formula & space group & system & functional & remark & result & experimental value \\
\hline
tetragonal Co3Pd2 & P4/mmm, No. 123 & - & PBEsol & - & calculated band gap 0.00 eV & - \\
tetragonal Fe4NiPd3 & I4/mmm, No. 139 & - & PBEsol+DMFT & - & calculated band gap 0.00 eV & - \\
triclinic Mo2W & P-1, No. 2 & at 10 GPa & EAM (force field) & - & mean atomic volume 15.3 Å³ per atom & - \\
Co3Pt2Pd5 & P4/mmm & - & PET-OMat-S (machine-learned potential) & - & elastic constant C44 92.95 GPa; isotropic Poisson ratio (VRH) 0.305; longitudinal sound velocity vl (polycrystalline) 4.505 km/s; transverse elastic wave velocity in the polycrystal 2.387 km/s; Debye temperature ΘD from the average sound velocity 328.5 K & - \\
Sr2BiSbO4BrCl & Pm & at 8 GPa & HSE12s & - & calculated band gap 4.34 eV & - \\
C14H14Cl2N2OHg & P-1 & on the lattice of C14H14Cl2N2OZn & M06-2X & - & calculated band gap 5.22 eV & - \\
RuAl2 & Cmcm & - & optB88-vdW & - & mean density of states in a window of roughly ±0.2 eV centred on EF 0.422 states/eV per atom; structural energy difference relative to the Fddd form 90.38 meV per atom & - \\
cubic FeHfInRh & F-43m, No. 216 & - & LAK & - & mean density of states in a window of roughly ±0.4 eV centred on EF 0.335 states/eV per atom & - \\
orthorhombic CdPb2S2Se & Imm2, No. 44 & +2.25% shear strain between [001] and [100] & r2SCAN & doubtful & average electron effective mass 0.19 m_0 & - \\
Rb2SnSeTe & P21/m & - & mTASK & - & average electron effective mass 0.44 m_0 & - \\
tetragonal FeNbNi2 & P4/mmm, No. 123 & - & rVV10 & - & mean density of states in a window of roughly ±0.2 eV centred on EF 1.066 states/eV per atom; average vF 2.420 10⁵ m/s; spin polarization near EF -52.54 %; maximum local spin moment 2.347 μB; magneto-crystalline anisotropy energy per atom (positive values indicate an easy axis) -0.070 meV per atom; E_MCA/V (easy axis positive) -0.848 MJ/m³ & - \\
monoclinic C6H4BrNO & P2_1/c, No. 14 & - & HSE06+D3 & - & shortest N–X distance (X in the first shell) 1.308 angstrom; distance from nitrogen to the furthest atom in its first coordination sphere 1.341 angstrom & - \\
monoclinic AgCNO & Pm, No. 6 & Pm order with 100% unlike pairs & r²SCAN+D3(BJ) & - & crystal density 4.419 g/cm³; ⟨dNN⟩ 1.467 angstrom & - \\
Ta2SnSe4 & Imm2 & +1.2% biaxial strain in the (100) plane & r2SCAN & - & a-axis length 3.443 angstrom; lattice parameter b 16.20 angstrom; unit-cell parameter c 6.141 angstrom; crystal density 7.724 g/cm³; ⟨dNN⟩ 2.637 angstrom; shortest Sn–X distance (X in the first shell) 2.864 angstrom & - \\
Nb2CSe2 & R-3m & started as C2/m & LDA & - & mean density of states in a window of roughly ±0.2 eV centred on EF 0.228 states/eV per atom & - \\
trigonal Ba3MgO9Ta2 & P-3m1, No. 164 & at 3 GPa & PBEsol & - & mean atomic volume 13.2 Å³ per atom & Ba3MgO9Ta2 (P-3m1) at ambient pressure: volume = 13.65 Å³/atom (diffraction) \\
TaMn3Pd12 & P4/mmm & - & PBEsol+DMFT & - & long-time d-shell moment in the paramagnet (maximum over sites) 4.151 μB; maximum instantaneous local moment of a d shell 4.225 μB & - \\
monoclinic KRbTe5 & Cm, No. 8 & - & r2SCAN & - & transverse elastic wave velocity in the polycrystal 1.290 km/s; Debye temperature ΘD from the average sound velocity 126.1 K & - \\
orthorhombic AgTi & Imma, No. 74 & - & AM05 & - & mean density of states in a window of roughly ±0.4 eV centred on EF 1.458 states/eV per atom; maximum local spin moment 0.003 μB & - \\
tetragonal Mg3N4W & I-42m, No. 121 & - & PBEsol & - & crystal density 5.030 g/cm³; ⟨dNN⟩ 1.955 angstrom; a-axis length 4.719 angstrom; unit-cell parameter c 9.274 angstrom; average distance from the Mg site to its 4 nearest neighbors 2.089 angstrom & - \\
tetragonal ordered Mo0.5W0.5O3 & P4mm, No. 99 & - & HSE06@PBE & - & calculated band gap 1.80 eV & - \\
trigonal Bi2P2ScTi3 & P3m1, No. 156 & - & r2SCAN & - & calculated band gap 0.00 eV & - \\
stannite-type Cu2GeHgS4 & - & - & HSE06 & - & calculated Eg (direct) 1.177 eV & Cu2GeHgS4 (high-temperature orthorhombic, Pmn21): band gap = 1.6 eV \\
CsKMoOF5 & Imm2 & +2% biaxial strain in the (010) plane & HSEsol & - & magnetic moment per atom 0.11 μ_B/atom & - \\
cubic CoGaRuV & F-43m, No. 216 & - & r2SCAN & - & mean atomic volume 12.7 Å³ per atom & - \\
orthorhombic OSn & Pmn2_1, No. 31 & +3.6% shear strain between [001] and [010] & rev-vdW-DF2 & - & hole effective mass mh* harmonically averaged over directions 0.882 m_0; energy relative to the unstrained structure 1.004 meV per atom; shear stress τ 0.465 GPa & - \\
monoclinic CdClI & C2/m, No. 12 & - & vdW-DF2 & doubtful & hole effective mass mh* harmonically averaged over directions 1.019 m_0 & - \\
Ca2NiO3F & P4/nmm & - & r2SCAN & - & heat of formation -2.64 eV/atom & - \\
rhombohedral GaInMgO4 & R3m, No. 160 & +1.6% biaxial strain in the (0001) plane, other dimensions held & r2SCAN & - & calculated band gap 2.52 eV & - \\
Pb2Pt2SSe3 & P4mm & - & BEEF-vdW & - & mean atomic volume 23.9 Å³ per atom & - \\
tetragonal Bi5Cu4U2 & I4/mmm, No. 139 & - & r²SCAN+SOC & not the ground state & magnetic moment per atom 0.45 μ_B/atom & - \\
hexagonal TeZn & P6_3mc, No. 186 & -0.8% biaxial strain in the (10-10) plane & r2SCAN & - & hole effective mass mh* harmonically averaged over directions 0.306 m_0; energy relative to the unstrained structure 1.167 meV per atom; half-trace of the in-plane stress tensor (compression negative) -0.785 GPa & unstrained TeZn (zincblende, F-43m): hole mass = 0.65 m_e \\